Calculated properties

Task: estimate the HSE result for Mg2La3Sn (space group Cmmm).
Answer: density of states within about 0.2 eV of the Fermi level 0.718 states/eV per atom

Experiment gives C10H8 (P21/c) at ambient pressure an optical gap of 3.9 eV (lowest singlet exciton).
Task: estimate the GLLB-SC result for C10H8 (space group P21/c) (at 0.5 GPa).
Answer: theoretical band gap 4.38 eV

Measurements on UCu2Si2 (I4/mmm) find an ordered moment of 2 μB (for U, neutron powder diffraction).
Task: estimate the optB88-vdW result for UCu2Si2 (space group I4/mmm).
Answer: density of states within about 0.4 eV of the Fermi level 1.186 states/eV per atom and largest spin moment on one atom 2.096 μB

Task: estimate the GGA-PBEsol result for CrTa4ZrB6 (space group P2/m).
Answer: lowest optical phonon at the zone centre (negative if imaginary) 135.1 cm⁻¹

Task: estimate the GGA-PBEsol result for Cu2CoMgB (space group P4/mmm) (remark: without LO-TO splitting).
Answer: top optical phonon 671 cm-1

Measurements on FeGe2 (I4/mcm) find an ordered moment of 1 μB (for Fe, 4.2 K, approximate).
Task: estimate the GGA-PBEsol result for FeGe2 (space group C2/m).
Answer: density of states within about 0.2 eV of the Fermi level 0.419 states/eV per atom, spin polarisation near the Fermi level 26.50 %, shear modulus (Hill average) 83.22 GPa, Young's modulus (Hill average) 209.3 GPa, largest spin moment on one atom 0.437 μB and Poisson's ratio (Hill average) 0.258

Task: estimate the LDA (VWN) result for PtN2 (space group Pa-3) (-1.5% biaxial strain in the (111) plane).
Answer: theoretical smallest direct gap 1.869 eV

Task: estimate the PET-MAD-S 1.6 (machine-learned potential) result for InLaCd2Si (space group I4mm).
Answer: bulk modulus 69 GPa

Task: estimate the r²SCAN result for ordered Ta2.5Nb2.5Mn (space group Pmm2) (Pmm2 order with 41% unlike pairs).
Answer: density 12.21 g/cm³, mean distance to the nearest neighbour 2.706 Å, lattice constant a 3.220 Å, lattice constant b 4.626 Å and lattice constant c 13.51 Å

Q: What does rev-vdW-DF2 give for ordered WSe1.5Te0.5 (space group P-6m2)?
A: The theoretical smallest direct gap is 0.901 eV.

Task: estimate the HSE result for Sc2In3AlN6 (space group P3m1) (+1.2% biaxial strain in the (0001) plane).
Answer: lattice constant a 3.224 Å, lattice constant c 15.51 Å, density 6.488 g/cm³, mean distance to the nearest neighbour 2.244 Å, shortest distance from Al to its first shell of neighbours 2.159 Å and longest distance from Al to its first shell of neighbours 2.161 Å

Task: estimate the SevenNet-0 (machine-learned potential) result for FeCo2PtN (space group P4/mmm).
Answer: elastic constant C44 52.45 GPa, Poisson's ratio (Hill average) 0.331, longitudinal speed of sound in a polycrystal 4.910 km/s, transverse speed of sound in a polycrystal 2.467 km/s and elastic Debye temperature 373.5 K

Task: estimate the vdW-DF-cx result for NaSbV4O12 (space group P-1).
Answer: theoretical band gap 1.48 eV

Task: estimate the GGA-PBEsol result for NiV5 (space group P63/mmc) (on the lattice of Ta5Ni).
Answer: reflectance at 589 nm 63.45 %, refractive index at 589 nm 3.625, extinction coefficient at 589 nm 4.276, refractive index at 193 nm 0.580 and extinction coefficient at 193 nm 1.980

Q: What does GGA-PBEsol give for LaRbSe2 (space group R-3m)?
A: The bulk modulus is 35 GPa.

Q: What does GGA-PBEsol give for W2Mo2SSe7 (space group P3m1) (+1.5% biaxial strain in the (0001) plane, other dimensions held) (remark: doubtful: the gap is so narrow that the bands may be inverted)?
A: The mean electron mass is 0.65 m_e.

Q: What does r²SCAN give for BiIn2IrO8 (space group Cmmm) (+1.6% biaxial strain in the (001) plane, other dimensions held)?
A: The mean distance to the nearest neighbour is 2.033 Å, the shortest distance from In to its first shell of neighbours is 2.134 Å and the longest distance from In to its first shell of neighbours is 2.232 Å.

Q: What does GGA-PBEsol give for Al2Mg2O5 (space group P63/mmc)?
A: The energy of formation is -2.87 eV/atom.

Q: What does LDA give for Al3NiNb2 (space group R-3m)?
A: The lowest optical phonon at the zone centre (negative if imaginary) is 128.8 cm⁻¹.

Task: estimate the MACE-MPA-0 (machine-learned potential) result for Ti2Zr2S7Se (space group Cm).
Answer: bulk modulus 44 GPa

Task: estimate the r²SCAN result for ordered Mo0.5W0.5Ge2 (space group F222).
Answer: volume 15.1 Å³/atom

Q: What does r²SCAN give for CuAg2NiO4 (space group P2/m)?
A: The lattice constant a is 5.060 Å, the lattice constant b is 2.962 Å, the lattice constant c is 6.407 Å, the density is 7.258 g/cm³, the mean distance to the nearest neighbour is 1.966 Å and the β of the conventional cell is 106.7 °.

Task: estimate the BEEF-vdW result for TaMoN2 (space group Pmm2) (Pmm2 order with 33% unlike pairs).
Answer: density of states within about 0.4 eV of the Fermi level 0.410 states/eV per atom

Q: What does r2SCAN+D3(BJ) give for MoNbSe4 (space group P-3m1) (-3% uniaxial strain along [11-20])?
A: The theoretical band gap is 0.00 eV.

Q: What does HISS give for ReSnS4 (space group C2/m) (at 4 GPa)?
A: The largest spin moment on one atom is 1.944 μB.

Task: estimate the r2SCAN+D3(BJ) result for C6H22Br4N2Sn (space group P-1) (at 4 GPa).
Answer: longest distance from N to its first shell of neighbours 1.032 Å and change in volume -16.63 %

Task: estimate the GGA-PBEsol result for AuHf4GeC2 (space group P-6m2) (+1.5% biaxial strain in the (0001) plane).
Answer: density of states within about 0.2 eV of the Fermi level 0.447 states/eV per atom, energy relative to the unstrained cell 6.928 meV/atom and mean in-plane stress, positive in tension 4.572 GPa

Q: What does MS-PBEl give for GdCuF6 (space group R-3m) (remark: doubtful)?
A: The hole mass (harmonic mean over directions) is 1.397 m_e.

Q: What does PET-OMAD-S (machine-learned potential) give for Hg2GeSiAs4 (space group P1)?
A: The bulk modulus is 51 GPa.

Task: estimate the WC result for Al2CuRh (space group P4/mmm) (remark: without LO-TO splitting).
Answer: top optical phonon 373 cm-1

Task: estimate the r²SCAN result for PbTiSr2O6 (space group R-3).
Answer: volume 13.3 Å³/atom

Task: estimate the PBEsol+DMFT result for Nb3ScC2P2 (space group P3m1).
Answer: largest lasting moment of a d shell in the paramagnet 0.086 μB, largest instantaneous moment of a d shell 1.686 μB and mass enhancement of the quasiparticles 1.062